r²SCAN+rVV10 run on RbTl2Fe3O6 [P21] finished: bulk modulus B = 35 GPa
DFT-r2SCAN run on triclinic palladium telluride Pd13Te2 [P-1, triclinic] finished: bulk modulus B = 159 GPa
DFT-r2SCAN run on CuReN2 [P63/mmc] finished: bulk modulus B = 273 GPa
r²SCAN+U run on MnCrNbO6 [P42nm] finished: bulk modulus B = 231 GPa
r²SCAN+U run on CuSiO3 [P21/c] finished: bulk modulus B = 91 GPa
DFT-r2SCAN run on tetragonal aluminum tungsten oxide Al2WO6 [P4_2/mnm, tetragonal] finished: bulk modulus B = 241 GPa
DFT-r2SCAN run on perovskite CaMnO3 [Pnma, orthorhombic] finished: bulk modulus B = 199 GPa [experiment: bulk modulus = 154.4 GPa (orthorhombic perovskite, powder, energy-dispersive XRD under pressure)]
r²SCAN+U run on orthorhombic aluminum vanadium oxide Al2VO4 [Cmcm, orthorhombic] finished: bulk modulus B = 213 GPa
DFT-r2SCAN run on rhombohedral Mn-Co-Al compound MnCo3Al3 [R-3m, rhombohedral] finished: bulk modulus B = 153 GPa
r²SCAN+rVV10 run on trigonal Sc2O2Se [P-3m1, trigonal] finished: bulk modulus B = 141 GPa
DFT-r2SCAN run on orthorhombic molybdenum carbide Mo3C2 [Fddd, orthorhombic] finished: bulk modulus B = 272 GPa
r²SCAN+rVV10 run on trigonal bismuth copper selenide BiCuSe2 [P3m1, trigonal] finished: bulk modulus B = 67 GPa